Benchmark for Pb2V5O12 (P2/c)

Volume
- lab: 13.11 Å³/atom (diffraction)
- calculated, r2SCAN+U: 13.3 Å³/atom